DFT results

## At2 Sn1 (space group R-3m), on the lattice of PbAt2
r2SCAN+rVV10+SOC results
electron effective mass: 0.15 m_e

## Ag1 C1 N1 S1 (space group C2/c)
HSE06 results
calculated smallest direct gap: 3.822 eV

## Mg1 O6 Sc2 Sn1 (space group P-6m2)
r²SCAN results
electron effective mass: 0.71 m_e

## AgCu2AsSe4 (space group I-42m), on the lattice of AgCu2SbSe4
r2SCAN+D4 results
density of states within about 0.2 eV of the Fermi level: 0.136 states/eV per atom

## Cu1 O1 Sc1 Se1 (space group R-3m)
PBEsol results
formation energy: -1.86 eV/atom

## Co1 Cu1 Ni2 Pd4 (space group P4mm), -1% biaxial strain in the (001) plane
r²SCAN results
density of states within about 0.2 eV of the Fermi level: 0.939 states/eV per atom
spin polarisation near the Fermi level: -66.34 %
largest spin moment on one atom: 2.182 μB
energy relative to the unstrained cell: 1.345 meV/atom
mean in-plane stress, positive in tension: -1.913 GPa

## V2Ir (space group I4/mmm)
PET-OMat-S (machine-learned potential) results
elastic constant C44: 102.1 GPa
Poisson's ratio (Hill average): 0.347
longitudinal speed of sound in a polycrystal: 5.275 km/s
transverse speed of sound in a polycrystal: 2.554 km/s
elastic Debye temperature: 357.4 K

## Bi4 Ir4 S3 Te1 (space group R3)
LAK results
calculated smallest direct gap: 1.082 eV

## Au2 Sn1 Te3 (space group Cmc21)
r²SCAN results
formation energy: -0.08 eV/atom

## Sc3S4 (space group C2/m), -2.25% biaxial strain in the (010) plane, other dimensions held
PBEsol results
density of states within about 0.2 eV of the Fermi level: 0.263 states/eV per atom
energy relative to the unstrained cell: 11.52 meV/atom
mean in-plane stress, positive in tension: -4.300 GPa

## Ce1 O4 W1 (space group C2/c)
HSE06 results
largest spin moment on one atom: 0.942 μB

## Al5 Ni4 Ru1 (space group P3m1), at 2 GPa
SOGGA results
volume: 12.6 Å³/atom

## Cu4 Li1 Ni7 (space group Pmm2)
optB88-vdW results
magnetic moment: 0.17 μB/atom

## As4 Cd1 Ga2 Pb1 (space group I-42m)
PBEsol results
bulk modulus: 59 GPa

## Bi3 S3 Sb1 (space group P21/m), -2% biaxial strain in the (100) plane
r²SCAN results
hole mass (harmonic mean over directions): 0.242 m_e
energy relative to the unstrained cell: 6.020 meV/atom
mean in-plane stress, positive in tension: -1.552 GPa

## ZrPtSi (space group Pnma)
r²SCAN results
lattice constant a: 6.632 Å
lattice constant b: 3.912 Å
lattice constant c: 7.564 Å
density: 10.64 g/cm³
mean distance to the nearest neighbour: 2.578 Å
shortest distance from Pt to its first shell of neighbours: 2.484 Å
observed: a = 6.597, b = 3.902, c = 7.539 Å (quoted from experiment, on the paper's own axes)

## Cr1 O8 Si1 Y2 (space group I-4)
WC results
volume: 11.2 Å³/atom

## TaNiPt (space group C2/m)
CHGNet 0.3.0 (machine-learned potential) results
volume: 14.8 Å³/atom

## Nb2Co3Pb (space group P63/mmc)
PBE results
lattice constant a: 5.108 Å
lattice constant c: 7.937 Å

## Co1 Ge1 V1 (space group Pnma), -1% biaxial strain in the (100) plane
r²SCAN results
longest distance from Ge to its first shell of neighbours: 2.591 Å
strain normal to the (100) plane: 1.016 %

## In3 Sb1 Se6 (space group P21/m), on the lattice of SbIn3S6
HSEsol results
calculated band gap: 1.50 eV

## Cr2 Hf3 In3 (space group Immm), spins alternating (001) planes
HSE06 results
density of states within about 0.4 eV of the Fermi level: 0.553 states/eV per atom
largest spin moment on one atom: 3.022 μB

## C4H9NO4Se (space group Pc), +0.8% biaxial strain in the (001) plane
PET-OMat-S+D3(BJ) (machine-learned potential) results
energy relative to the unstrained cell: 0.091 meV/atom
mean in-plane stress, positive in tension: 0.192 GPa

## Ag1 Al3 Pr1 (space group I4mm), +1.5% biaxial strain in the (100) plane
PBEsol results
density: 5.375 g/cm³
mean distance to the nearest neighbour: 2.673 Å
shortest distance from Pr to its first shell of neighbours: 3.178 Å